First-principles data

r²SCAN run on KTaO₃ (potassium tantalum oxide) (#221), Ta-site Cr (Cr_Ta), 12.5% Cr finished: net spin moment of the cell = 1 μB, largest spin moment on one atom = 1.053 μB
PBEsol run on Cu3SbTe3S (Cm) finished: calculated band gap = 0.00 eV
SevenNet-l3i5 (machine-learned potential) run on MgLaNi2Si2 (P-3m1) finished: lowest optical phonon at the zone centre (negative if imaginary) = 95.41 cm⁻¹
HSE06 run on intermetallic IrAg₂CuAl₄ (#156) (remark: doubtful: it includes the strain energy of another functional's geometry) finished: energy of formation = -0.33 eV/atom
HSE06 run on (110)-oriented Bi2 O7 Si2 surface (#12), 11.1 Å film finished: electron affinity = 2.99 eV
r2SCAN+D3(BJ)-ATM run on (001)-oriented Cl1 Cs1 F2 surface (#58), 9.7 Å film finished: electron affinity = 2.73 eV
r²SCAN run on Mn2FeAl3 (P4/mmm), Ga substituting for Al (13-fold site), 1 in 12 finished: density of states within about 0.4 eV of the Fermi level = 0.659 states/eV per atom, spin polarisation near the Fermi level = -33.53 %, net spin moment of the cell = 24.21 μB, largest spin moment on one atom = 3.167 μB
HSE06 run on CaTiO3 (R-3), S substituting for O, 1 in 24 finished: calculated widest gap near the Fermi level = 4.402 eV, calculated gap between filled and empty levels = 4.402 eV; vs experiment: undoped CaTiO3 (Pnma): band gap 3.5 eV (powder)
PBEsol run on (001)-oriented intermetallic Co₂Pt surface (#141), 11.0 Å film (remark: doubtful) finished: spin polarisation near the Fermi level = -74.22 %
PBEsol run on intermetallic Fe₅Co (#164), Co-site Zn (Zn_Co), 25% Zn (remark: doubtful: it relaxed to a cell whose proportions differ from the given one's by over 8%) finished: density of states within about 0.4 eV of the Fermi level = 1.340 states/eV per atom, spin polarisation near the Fermi level = 0.72 %, net spin moment of the cell = 1.336 μB, largest spin moment on one atom = 0.917 μB
r2SCAN+rVV10 run on (0001)-oriented Co surface (#166), 22.6 Å film finished: work function = 4.65 eV; vs experiment: Co (hcp, P63/mmc): work function 5.1 eV ((0001) face, 300 K, photoemission)
PBEsol run on FePd2Ni6 (C2/m), (001) surface, 10.8 Å film finished: work function = 4.95 eV
HSE06 run on LuRhSn (P-62m), (10-10) surface, 19.5 Å film (remark: doubtful: it includes the strain energy of another functional's geometry) finished: surface energy = 1.48 J/m2
r2SCAN+D3(BJ) run on As1 Sb7 (#42) finished: density = 6.569 g/cm³, mean distance to the nearest neighbour = 2.808 Å, lattice constant a = 8.426 Å, lattice constant b = 12.19 Å, lattice constant c = 9.126 Å, mean distance from Sb to its 6 nearest neighbours = 3.106 Å
HLE17 run on ScAl2B6 (P6/mmm), neutral Al-on-B antisite, 54-atom cell finished: density of states within about 0.4 eV of the Fermi level = 0.163 states/eV per atom
vdW-DF2 run on (10-10)-oriented intermetallic Y₃NiIn₃Sn₂ surface (#189), 13.0 Å film finished: density of states within about 0.2 eV of the Fermi level = 0.540 states/eV per atom